Calculated properties

| compound | symmetry | system | theory | remark | result | experimental value |
|---|---|---|---|---|---|---|
| matlockite-type BaFCl | - | (100) slab, 11.1 Å slab | DFT-PBE | - | ionization potential 6.15 eV | - |
| CsTlP$_{2}$S$_{6}$ | Imm2, No. 44 | (100) slab, 10.6 Å slab | DFT-PBE | - | ionization potential 5.53 eV | - |
| tetragonal BaO2 | I4/mmm | (001) surface, 13.7 Å film | DFT-PBEsol | - | ionization potential 4.41 eV | - |
| MgCdZnO$_{3}$ | Cm, No. 8 | La$_{\mathrm{Mg}}$ (site 1 of 2), with 16.7% lanthanum | DFT-PBEsol | - | lattice constant a 12.32 Å; lattice constant b 3.417 Å; lattice constant c 8.051 Å; mean distance from the doped site to its 4 nearest neighbours 2.274 Å; change in volume per atom 3.750 % | - |
| ordered Ta$_{0.5}$Nb$_{0.5}$VO$_{5}$ | Pm, No. 6 | neutral Va$_{\mathrm{O}}$ (site 8 of 8), 28-atom host supercell | DFT-PBE | doubtful | net spin moment of the cell 2 μB | - |
| Ta2NbC3 | I4/mmm | (001) surface, 6.7 Å film | DFT-PBE | - | theoretical band gap 0.00 eV | - |
| Ge$_{4}$Si$_{3}$C | P3m1, No. 156 | neutral v$_{\mathrm{Si}}$ (site 1 of 3), 32-atom host supercell | optB86b-vdW | - | density of states within about 0.4 eV of the Fermi level 0.154 states/eV per atom | - |
| B2 PdAl | - | - | DFT-PBEsol | - | density of states within about 0.2 eV of the Fermi level 0.315 states/eV per atom; mean Fermi velocity 10.49 10⁵ m/s | - |
| ScAl$_{3}$ | P4/mmm, No. 123 | Ge$_{\mathrm{Al}}$ (site 1 of 2), 8.33% Ge-doped, under -1.5% (001) epitaxial strain | RPBE | - | density of states within about 0.4 eV of the Fermi level 0.358 states/eV per atom | - |
| ordered Cd$_{0.25}$Mg$_{0.75}$F$_{2}$ | C2/m, No. 12 | O$_{\mathrm{F}}$ (site 3 of 3), with 6.25% oxygen | DFT (r2SCAN) | - | theoretical widest gap near the Fermi level 2.951 eV; theoretical gap between filled and empty levels 2.158 eV | - |
| B$_{2}$NP | R3m, No. 160 | - | HSEsol | - | theoretical smallest direct gap 2.275 eV | - |
| Ni$_{2}$Ga$_{3}$ | P$\bar{3}$m1, No. 164 | (0001) slab, 9.8 Å slab | DFT-PBE | - | work function 4.28 eV | - |
| ordered Ta$_{0.5}$Nb$_{0.5}$C | P$\bar{6}$m2, No. 187 | - | DFT (r2SCAN) | - | density of states within about 0.4 eV of the Fermi level 0.397 states/eV per atom | - |
| β-TaNO | P2$_{1}$/c, No. 14 | - | HSE06@PBE | - | theoretical smallest direct gap 3.502 eV | smallest direct gap = 2.67 eV (powder, optical) |
| orthorhombic GeSe | - | sheet, 2-layer stack | DFT-PBEsol | - | theoretical band gap 0.95 eV | GeSe (Pnma): band gap = 1.26 eV (nanostructure, 4 layers, diffuse reflectance) |
| BiSbI$_{6}$ | R3, No. 146 | - | PBE+D3(BJ) | - | electron effective mass 0.50 m_e | - |
| Hf$_{2}$S | P6$_{3}$/mmc, No. 194 | (10$\bar{1}$0) slab, 5.8 Å slab | DFT-PBE | doubtful: it includes the strain energy of another functional's geometry | surface energy 2.17 J/m2 | - |
| LaBiPb2 | P4/mmm | - | DFT (r2SCAN) | - | formation energy -0.58 eV/atom | - |
| AlTaO$_{4}$ | P2/c, No. 13 | (001) slab, 9.8 Å slab | HSE06@PBE | - | theoretical smallest direct gap 4.884 eV | - |
| CoRu | - | (001) film, ~12 Å thick, outermost Ru replaced by Al | DFT (r2SCAN) | - | theoretical band gap 0.00 eV | - |
| Bi$_{3}$Sb$_{2}$AsSe$_{3}$Te$_{6}$ | - | sheet | revTPSS | doubtful: it includes the strain energy of another functional's geometry | formation energy -0.18 eV/atom | - |
| KFeCl3 | Pnma | (001) surface, 21.3 Å film | DFT-PBEsol | - | work function 4.06 eV | - |
| ZnSiO$_{3}$ | C2/m, No. 12 | (100) slab, 17.6 Å slab | SevenNet-0 (machine-learned potential) | - | surface energy 1.57 J/m2 | - |
| ordered Hf$_{0.5}$Zr$_{0.25}$Ti$_{0.25}$N | P2/m, No. 10 | neutral v$_{\mathrm{Hf}}$ (site 2 of 2), 32-atom host supercell | DFT-PBEsol | - | mean outward shift of the defect site's first shell of neighbours 0.103 Å; largest shift of a host atom 0.125 Å | - |